Computed values

Within PET-OMat-S (machine-learned potential), InGaAl2N4 [P-4m2] is found to have a lowest zone-center optical phonon frequency (negative if imaginary) of 119.1 cm^-1. Within PBE+D3(BJ), InGaTe2 [P-6m2] is found to have a heat of formation of -0.27 eV per atom. Within rev-vdW-DF2, SnCdSSe [#187] (under 4 GPa) is found to have an a-axis lattice constant of 3.860 Å, a c-axis length of 14.96 Å, a density ρ of 5.889 g/cm3, an average distance from each atom to its closest neighbor of 2.616 Å and a mean distance between the cadmium site and the 3 closest atoms of 2.569 Å. Within DFT (LDA), BaAlGeH [#156] (uniaxial [0001] strain of -2.25%) is found to have a ΔE vs. the undeformed cell of 1.814 meV per atom and a σ (uniaxial, tension positive) of -1.272 GPa. Within DFT (r2SCAN), an atomically thin sheet of GeS (germanium monosulfide) (in the unit cell of GeSe) is found to have a VBM depth below vacuum of 5.50 eV. pyrite-type RuS2 [Pa-3] (-4.5% uniaxial strain along [111]) was studied in DFT (r2SCAN), where its electron band mass equals 0.35 m₀. GaAlNP [Pmm2] (-0.5% biaxial strain in the (010) plane) was studied in DFT-PBE (remark: doubtful), where its mean density of states in a window of roughly ±0.2 eV centred on EF equals 0.037 states/eV per atom. Within DFT-PBEsol, L12 Fe3Pt is found to have a bulk modulus K of 184 GPa. Co2ZrSi2 [I4/mmm] (-2.25% uniaxial strain along [110]) was studied in SevenNet-0 (machine-learned potential), where its ΔE vs. the undeformed cell equals 3.785 meV per atom and its σ (uniaxial, tension positive) equals -4.103 GPa. platinum nickel silicide (PtNi3Si4) [#6] (-1.6% (001) biaxial strain) was studied in PET-OMat-S (machine-learned potential), where its atomic volume equals 12.8 Å³ per atom. Ag6SiMoO8 [#146] (+1.5% (10-10) biaxial strain) was studied in DFT-PBE (remark: doubtful), where its mh* (harmonic average over directions) equals 4.359 m₀. Within DFT (LDA), Ga3Al3PAs5 [#156] (in the unit cell of In3Al3PAs5) is found to have a bulk modulus K of 45 GPa. Pb2SbVO6 [#38] was studied in WC, where its net magnetization equals 0.14 μ_B/atom. Within DFT (LDA), vanadium molybdenum chloride (VMoCl4) [#10] (remark: doubtful) is found to have an atomic volume of 17.4 Å³ per atom. indium gallium telluride (InGa3Te4) [#156] ([1-100] axis strained by +1.5%, remaining dimensions unchanged) was studied in PBE+D3 (remark: doubtful: the gap is so narrow that the bands may be crossed or inverted), where its calculated E_gap equals 0.12 eV. tantalum zirconium nitride (TaZrN2) [#187] (in the unit cell of HfZrN2) was studied in DFT-PBE, where its calculated E_gap equals 0.00 eV. Within PW91, Cd2SeTe [#123] is found to have a mean density of states in a window of roughly ±0.2 eV centred on EF of 0.307 states/eV per atom and a mean Fermi speed of 4.799 10⁵ m/s. Within optB88-vdW, potarite (PdHg) is found to have an in-plane ρλ product of 14.66 10⁻¹⁶ Ω m² and a ρ0λ along c of 9.222 10⁻¹⁶ Ω m². Zn4HfSiO8 [#82] was studied in DFT-PBE (remark: doubtful: it includes the strain energy of another functional's geometry), where its heat of formation equals -2.07 eV per atom. Within PET-MAD-S 1.6 (machine-learned potential), potassium rubidium sulfide (K5RbS6) [#38] is found to have an atomic volume of 31.1 Å³ per atom. Within DFT-PBEsol, Bi (bismuth) [#141] is found to have an atomic volume of 32.4 Å³ per atom. Experiment gives Bi (R-3m) a volume of 35.07 Å³/atom (78 K, diffraction). Within DFT-PBEsol, Zn2SnGeO6 [#146] (uniaxial [0001] strain of +1.5%) (remark: doubtful) is found to have a mh* (harmonic average over directions) of 2.261 m₀. Mg3Zn5S7Se [#156] was studied in PW91, where its electron band mass equals 0.20 m₀. Within EAM (force field), L12 AuAg3 [#221] is found to have an atomic volume of 16.8 Å³ per atom. tin germanide (Sn5Ge) [#8] (+3.6% (010) biaxial strain) was studied in DFT-PBE (remark: doubtful), where its mean density of states in a window of roughly ±0.4 eV centred on EF equals 0.155 states/eV per atom. Within MACE-MPA-0 (machine-learned potential), B2 iron monoaluminide (uniaxial [001] strain of +1%) is found to have a ΔE vs. the undeformed cell of 0.394 meV per atom and a σ (uniaxial, tension positive) of 1.037 GPa. Within DFT-PBEsol, ScBN2 [P3m1] is found to have an atomic volume of 9.7 Å³ per atom. Within DFT (LDA), cubic Laves phase ZrIr2 is found to have a mean density of states in a window of roughly ±0.2 eV centred on EF of 0.966 states/eV per atom. yttrium gallium aluminum nitride (YGaAlN3) [#44] was studied in DFT-PBE, where its calculated Eg^dir equals 1.549 eV. lead hafnium titanium oxide (Pb2HfTiO6) [#225] (uniaxial [110] strain of -1.2%) was studied in DFT (r2SCAN) (remark: doubtful), where its electron band mass equals 0.85 m₀. An atomically thin sheet of BiOBr (bismuth oxybromide) was studied in hybrid DFT (HSE06), where its electron affinity equals 4.50 eV. Pd4GeTi [#187] was studied in SevenNet-l3i5 (machine-learned potential), where its second-order elastic constant C44 equals 16.39 GPa.